| formula | space group | case | functional | remark | result | lab value |
|---|---|---|---|---|---|---|
| HfZrTi$_2$O$_8$ | P2 | +1.5% axial strain in the [010] direction | mBJ | - | calculated E$_g$^dir 3.992 eV | - |
| P-gold(I) bromide | - | (001) in-plane biaxial strain of +2.4%, no out-of-plane cell relaxation | r2SCAN+D3(BJ) | - | direction-averaged hole mass m$_h$ (harmonic mean) 0.693 m_e; E(ε) − E(0) 3.865 meV atom⁻¹; average in-plane stress (tensile positive) 0.902 GPa | - |
| TiCoNi$_2$Si$_8$ | Cmmm | - | PET-OMat-S (machine-learned potential) | - | V/N 14.2 Å3/atom | - |
| magnesium metasilicate (MgSiO$_3$) | Cm | - | DFT-r2SCAN | - | smallest first-neighbour distance of silicon 1.601 Å; longest Si bond length in the first coordination shell 1.839 Å | - |
| Ru$_2$Al$_3$ | I4/mmm | - | DFT-r2SCAN | - | density of electronic states g(E) within roughly 0.2 eV on either side of the Fermi level 0.240 states/eV per atom | - |
| Sc$_2$Ge$_2$O$_5$ | P$\bar{3}$m1 | - | rev-vdW-DF2 | - | V/N 13.1 Å3/atom | - |
| YCo$_4$B | P6/mmm | ferromagnetically ordered | DFT-PBE | - | unit cell dimension a 5.013 Å; unit cell dimension c 6.829 Å; calculated density 7.496 g/cm³; mean NN distance 2.254 Å | YCo4B (P6/mmm): a = 5.02, c = 6.893 Å (diffraction) |
| MoWTe4 | C2/m | +3.6% uniaxial strain along [010], other dimensions held | rev-vdW-DF2 | doubtful | direction-averaged hole mass m$_h$ (harmonic mean) 1.325 m_e; E(ε) − E(0) 11.76 meV atom⁻¹ | - |
| Zr$_3$CN | R$\bar{3}$ | - | PET-OMat-S (machine-learned potential) | - | V/N 15.0 Å3/atom | - |
| CoAg$_2$Cu | Pmm2 | biaxially strained by +1.5% in the (001) plane | DFT-PBEsol | - | density of electronic states g(E) within roughly 0.2 eV on either side of the Fermi level 0.990 states/eV per atom; spin polarization P close to the Fermi level -70.11 %; maximum atom-resolved spin moment 1.645 Bohr magnetons; E(ε) − E(0) 3.912 meV atom⁻¹; average in-plane stress (tensile positive) 3.018 GPa | - |
| RbCdScN$_2$ | P$\bar{4}$m2 | - | GW (G₀W₀@PBE) | - | calculated E$_g$^dir 1.868 eV | - |
| cadmium sulfide (CdS) | P6$_3$mc | at p = 4.5 GPa | AM05 | - | calculated E$_g$^dir 1.197 eV | CdS (zincblende, F-43m) at ambient pressure: band gap = 2.4 eV (300 K, direct) |
| SnGeO2 | P4/nmm | +3% biaxial strain in the (001) plane, other dimensions held | rev-vdW-DF2 | without LO-TO splitting | highest Γ-point phonon frequency 493 cm-1 | - |
| CoAgCu | Imm2 | at p = 1.5 GPa | DFT (LDA) | - | magnetization M 0.56 μB per atom | - |
| BiNO$_4$ | I4$_1$/amd | - | SCAN | - | calculated electronic band gap 2.85 eV | - |
| PrBiSe$_2$Cl$_2$ | P4mm | - | PBE+D3(BJ) | - | unit cell dimension a 4.308 Å; unit cell dimension c 7.844 Å; calculated density 6.600 g/cm³; mean NN distance 2.824 Å | - |
| rock-salt MgSe | Fm-3m | +2.4% biaxial strain in the (111) plane, other dimensions held | MACE-MPA-0 (machine-learned potential) | - | E(ε) − E(0) 10.83 meV atom⁻¹; average in-plane stress (tensile positive) 3.294 GPa | - |
| In$_2$SeS | P$\bar{6}$m2 | biaxially strained by -1.6% in the (0001) plane | PBE+D3(BJ) | - | direction-averaged hole mass m$_h$ (harmonic mean) 0.243 m_e; E(ε) − E(0) 4.381 meV atom⁻¹; average in-plane stress (tensile positive) -1.424 GPa | - |
| SrZrO$_2$S | P4/mmm | - | DFT-PBEsol | - | E$_f$ -2.76 eV atom⁻¹ | - |
| RuCuAl | F$\bar{4}$3m | - | MS2 | - | V/N 14.6 Å3/atom | - |
| Sn$_2$C | P$\bar{3}$m1 | - | DFT-PBE | - | V/N 23.2 Å3/atom | - |
| AlCl3 | C2/m | +2% biaxial strain in the (001) plane, other dimensions held | PBE+D3(BJ) | - | E(ε) − E(0) 4.343 meV atom⁻¹; average in-plane stress (tensile positive) 1.793 GPa | - |
| Zn6S2Se3Te | Cm | -3.6% uniaxial strain along [010] | Stillinger-Weber (force field) | - | V/N 22.5 Å3/atom | - |
| lanthanum lutetium oxide (LaLuO$_3$) | P2$_1$/m | - | DFT-PBEsol | - | static dielectric constant κ 20.4 | LaLuO3 (perovskite, Pnma): static permittivity = 22 (single crystal) |
| dicobalt germanide (Co$_2$Ge) | Pnma | - | DFT-PBEsol | - | density of electronic states g(E) within roughly 0.4 eV on either side of the Fermi level 1.066 states/eV per atom; spin polarization P close to the Fermi level -15.94 %; maximum atom-resolved spin moment 0.490 Bohr magnetons | - |
| Hf$_2$TiN$_2$O | I4/mmm | at p = 4 GPa | DFT-PBEsol | - | volume change -1.387 % | - |
| WAsBr | - | nanosheet, biaxial strain ε$_∥$ = +1% | DFT-r2SCAN | without LO-TO splitting | highest Γ-point phonon frequency 276 cm-1 | - |
| MgCdZnO3 | P3m1 | +4.5% uniaxial strain along [0001], other dimensions held | DFT-PBE | without LO-TO splitting | highest Γ-point phonon frequency 520 cm-1 | - |
| Ru$_5$Rh | P$\bar{3}$m1 | biaxially strained by -2.4% in the (0001) plane | AM05 | - | V/N 12.9 Å3/atom | - |
| W$_3$GeSi$_5$ | Cm | +3% axial strain in the [010] direction | DFT-r2SCAN | doubtful | density of electronic states g(E) within roughly 0.2 eV on either side of the Fermi level 0.083 states/eV per atom | - |
| Mn$_6$InGaN$_2$ | P4/mmm | biaxially strained by -4.5% in the (001) plane | DFT-PBEsol | - | V/N 10.3 Å3/atom | - |
| Nb2C | P-3m1 | +1.6% biaxial strain in the (0001) plane | DFT-PBEsol | - | relative change in the (0001) interplanar spacing -0.998 % | - |